First-principles data

## alpha-quartz SiO2 in P3221, no. 154, -2% biaxial strain in the (0001) plane
PBE results
volume: 13 Å^3/atom
measured: unstrained SiO2 (P3221): volume = 12.55 Å³/atom (diffraction)

## rhombohedral GaVC2 in R3m, no. 160
MACE-MPA-0 (machine-learned potential) results
volume: 12 Å^3/atom